First-principles data

* hexagonal niobium diboride: r²SCAN mean atomic volume 9.2 Å^3/atom
* Mn3NiH (space group P-4m2): r²SCAN mean atomic volume 10.9 Å^3/atom
* TiCoPd2 (space group P4/mmm): GGA-PBEsol mean atomic volume 13.4 Å^3/atom
* half-Heusler YNiSb: r²SCAN mean atomic volume 21.1 Å^3/atom [lab value: volume 20.96 Å³/atom (diffraction)]
* tantalum carbide (TaC) (space group P6_3/mmc), spin-restricted: r²SCAN mean atomic volume 11.3 Å^3/atom [lab value: TaC (Fm-3m): volume 11.04 Å³/atom (diffraction)]
* Y4As2Se3 (space group Cmcm): r²SCAN+rVV10 mean atomic volume 25.6 Å^3/atom
* ScAlP2 (space group P3m1): r²SCAN+rVV10 mean atomic volume 19.6 Å^3/atom
* ScIrSbTe5 (space group C2/m): r²SCAN+rVV10 mean atomic volume 28.8 Å^3/atom